Compound	Space group	System	lab value	Method	Calculated band gap [eV]
HfSnO4	P-4m2	-	-	HSEsol	3.0
Cr4GaAlC2	P-6m2	+0.5% biaxial strain in the (0001) plane	-	rSCAN	0.0
zincblende silicon carbide	-	-	band gap 2.4 eV (cubic 3C zincblende)	LDA	1.3
GaAlO3	Pmn21	-	GaAlO3 (alloy, R-3c): band gap 6.45 eV (film, XPS energy-loss onset)	PBE+D3(BJ)	2.2
SnHgSeTe	Pmm2	-1% axial strain in the [001] direction	-	WC	0.0
Na6LiAgS4	C2/m	-	-	HSE06@PBE	3.4
PbTi4C3Ge2	R3m	P = 6 GPa	-	LDA	0.0
VOF3	P21/c	+1.5% biaxial strain in the (010) plane	-	HSEsol	5.2
RbLiCd2Cl6	P4/mmm	P = 3 GPa	-	HSE06	3.3
KLaTi2O6	Amm2	-2% uniaxial strain along [100]	-	PBEsol	2.0
MgTe (magnesium telluride)	Fm-3m	biaxial ε∥ = +1%, (001) plane	unstrained MgTe (phase not stated): band gap 3.5 eV (approximate value)	HSE06@PBE	1.0
ZrSnSe4	P-3m1	-1% biaxial strain in the (0001) plane	-	PBE	0.2